Calculated properties

Si2N2O in Cmc21; PBE+U; volume 12.2 Å^3/atom [observed: volume = 11.70 Å³/atom (diffraction)]
barium hafnium oxide BaHf2O5 in C2/m; PBE; volume 15.1 Å^3/atom
ordered Hf0.8Zr0.2N in R-3m, at 9 GPa; rev-vdW-DF2; volume 11.2 Å^3/atom
SiO2 in P213, -1.2% uniaxial strain along [110]; PBEsol; volume 15.1 Å^3/atom [observed: unstrained SiO2 (P213): volume = 15.29 Å³/atom (diffraction)]
Hf3Ni intermetallic in P6_3/mmc, at 5 GPa; PBEsol; volume 17.7 Å^3/atom
CrTiCN in Cm; PBEsol; volume 9.0 Å^3/atom
strontium ruthenium zinc oxide Sr6Ru2ZnO12 in C2/m, +1.2% biaxial strain in the (001) plane; PBEsol; volume 13.7 Å^3/atom
CuCoNi intermetallic in I4mm; EAM (force field); volume 11.3 Å^3/atom
α-PbO in P4/nmm; vdW-DF-C09; volume 19.7 Å^3/atom [observed: volume = 19.64 Å³/atom (diffraction)]
LiSe2NbO7 in Cmcm; vdW-DF-cx; volume 13.2 Å^3/atom
ordered Al0.125In0.125Ga0.75Sb in F-43m; r2SCAN; volume 29.7 Å^3/atom
PtNiGeSi in Pm; PBEsol; volume 14.0 Å^3/atom
Ga3PAs2 in Imm2; PBEsol+D3(BJ); volume 21.6 Å^3/atom
In2AsN in P-4m2; PBEsol; volume 21.2 Å^3/atom
titanium chromium nitride TiCrN in Cmmm; PET-OMat-S (machine-learned potential); volume 11.1 Å^3/atom
molybdenum manganese oxide MoMn3O8 in P2/m, +1% biaxial strain in the (001) plane; PBE; volume 10.0 Å^3/atom